Calculated properties

Calculations on VCo3 [I4/mmm] with PBEsol yield a lattice constant a of 3.485 Å, a lattice constant c of 7.043 Å, a density of 8.842 g/cm³, a mean distance to the nearest neighbour of 2.464 Å and a shortest distance between two atoms of 2.464 Å. Calculations on substitutional O on the N site (site 6 of 8) in ordered Ge1.5Si1.5N4 [Pm, monoclinic] (on 1 of 16 sublattice sites) with PBEsol yield a lattice constant a of 7.837 Å, a lattice constant b of 3.024 Å, a lattice constant c of 7.876 Å, a mean distance from the doped site to its 3 nearest neighbours of 1.849 Å and a change in volume per atom of 1.473 %. Calculations on CrS2 [I-42d, tetragonal] with LDA yield a lattice constant a of 4.914 Å, a lattice constant c of 9.503 Å, a density of 3.360 g/cm³, a mean distance to the nearest neighbour of 2.130 Å and a shortest distance between two atoms of 2.130 Å. With PBE, we obtain for ordered NiAs0.5Sb0.5 [P-6m2, hexagonal] a lattice constant a of 3.815 Å and a lattice constant c of 5.113 Å. With PBE, we obtain for CdCaF4 [P4/mmm, tetragonal] a lattice constant a of 3.890 Å, a lattice constant c of 5.501 Å, a density of 4.557 g/cm³, a mean distance to the nearest neighbour of 2.381 Å and a shortest distance between two atoms of 2.380 Å. Calculations on Ru substituting for Co in CoAgCu [P3m1] (1 in 9) with PBEsol (remark: not the ground state) yield a lattice constant a of 2.642 Å, a lattice constant c of 6.504 Å, a mean distance from the doped site to its 12 nearest neighbours of 2.649 Å and a change in volume per atom of 0.854 %. Calculations on Al2CuRh [P4/mmm, tetragonal] with PBE yield a lattice constant a of 2.994 Å and a lattice constant c of 6.011 Å. With PBEsol, we obtain for Mo2CrN3 [R32] a lattice constant a of 4.829 Å, a lattice constant c of 16.42 Å, a density of 8.587 g/cm³, a mean distance to the nearest neighbour of 2.069 Å and a mean distance from Cr to its 6 nearest neighbours of 2.078 Å. With rev-vdW-DF2, we obtain for W3TaS6Te2 [P3m1, trigonal] a lattice constant a of 3.263 Å and a lattice constant c of 25.83 Å. With PBEsol, we obtain for Al4AgNi3 [Cmmm, orthorhombic] a lattice constant a of 5.988 Å, a lattice constant b of 11.81 Å, a lattice constant c of 2.877 Å, a density of 6.395 g/cm³, a mean distance to the nearest neighbour of 2.519 Å and a mean distance from Ag to its 14 nearest neighbours of 2.778 Å. With PBEsol, we obtain for MnCsSb [P4/nmm, tetragonal] a lattice constant a of 4.576 Å and a lattice constant c of 9.099 Å. Experiment gives MnCsSb (P4/nmm) a = 4.762 Å (powder, 10 K, neutron diffraction). With PBEsol, we obtain for Mo substituting for Ta in AlTaO4 [P2/c] (1 in 4) a lattice constant a of 4.510 Å, a lattice constant b of 5.443 Å, a lattice constant c of 4.904 Å, a mean distance from the doped site to its 6 nearest neighbours of 1.976 Å and a change in volume per atom of -0.335 %. With PBEsol, we obtain for a sheet of BiSbSe2Te a lattice constant a of 4.136 Å and a height between the outermost atoms of 7.190 Å. With r²SCAN, we obtain for substitutional Cr on the Mn site in MnMgO2 [C2/m, monoclinic] (on 1 of 8 sublattice sites) (remark: doubtful: the run may have ended in a false, metastable or unconverged electronic or spin state) a lattice constant a of 5.212 Å, a lattice constant b of 3.027 Å, a lattice constant c of 5.304 Å, a mean distance from the doped site to its 6 nearest neighbours of 2.138 Å and a change in volume per atom of -1.195 %. Calculations on ZnSiN2 [R3m, rhombohedral] with PBEsol yield a lattice constant a of 3.061 Å and a lattice constant c of 15.47 Å. With PBEsol, we obtain for Zn6CdMgO8 [Cm, monoclinic] a lattice constant a of 10.53 Å, a lattice constant b of 6.555 Å and a lattice constant c of 7.734 Å.